DFT results

We ran HSEsol+SOC on Ga4PAs2Sb [R3m] (remark: doubtful: the gap is so narrow that the bands may be crossed or inverted) and found that its calculated smallest direct gap is 0.094 eV.

We ran vdW-DF-C09 on SnGeSTe [R3m] (+2.4% biaxial strain in the (0001) plane, other dimensions held) and found that its calculated smallest direct gap is 0.316 eV.

When GaAl4As3Sb2 [R3m] is calculated with LAK, the calculated smallest direct gap is 1.230 eV.

We ran WC on InNbO4 [#216] and found that its calculated smallest direct gap is 4.424 eV.

We ran optB88-vdW on ordered Cs0.5Rb0.5Se [#26] and found that its calculated smallest direct gap is 1.191 eV.

When ZnV2O6 [#5] (biaxially strained by +1.5% in the (100) plane) is calculated with B3LYP, the calculated smallest direct gap is 4.439 eV. Experimentally, unstrained ZnV2O6 (C2/m) has a smallest direct gap of 2.6 eV (powder, diffuse reflectance).

We ran PBE0 on Al2Ga2NAs3 [#8] and found that its calculated smallest direct gap is 0.929 eV.

We ran WC on zincblende AlP [#216] (biaxially strained by -1.5% in the (111) plane) and found that its calculated smallest direct gap is 3.112 eV. Measurements on unstrained AlP (F-43m) find a smallest direct gap of 3.6 eV (298 K).

When RbScGeCl6 [#149] (biaxially strained by -2.25% in the (10-10) plane) is calculated with HSE, the calculated smallest direct gap is 4.434 eV, the energy relative to the unstrained cell is 1.550 meV/atom and the mean in-plane stress, positive in tension is -0.353 GPa.

We ran mBJ on ordered Mg0.5Hg0.5S [#26] and found that its calculated smallest direct gap is 2.311 eV.

We ran DFT-LDA on PbTi2SnO6 [#38] ((001) in-plane biaxial strain of +3.6%, no out-of-plane cell relaxation) and found that its calculated smallest direct gap is 1.237 eV.

We ran DFT-LDA on CsRbPb2STe2 [#8] (+3.6% shear deformation between [001] and [010]) and found that its calculated smallest direct gap is 1.266 eV.